Crystal, Symmetry, Case, Functional, Result, lab value
Ba2MoWO8, I-4, -, PBEsol, atomic volume 17 A^3/atom, -
Hf3Nb3Al2C4, P-3m1, "N incorporated on the C sublattice (N(C)) (next to 6 Nb), site fraction 1/12", PBE, density of states N(E) averaged over approximately EF ± 0.4 eV 0.324 states/eV per atom, -
TiSe2, -, sheet, PBE, density of states N(E) averaged over approximately EF ± 0.4 eV 0.269 states/eV per atom, -
LaMn2Ge2, I4/mmm, -, PBEsol, length of lattice vector a 4.006 Å; unit-cell parameter c 10.90 Å; mass density 7.480 g/cm³; mean nearest-neighbour (NN) spacing 2.559 Å; minimum nearest-neighbour distance 2.411 Å, "a = 4.196, c = 10.981 Å (ThCr2Si2-type tetragonal, 300 K, powder XRD)"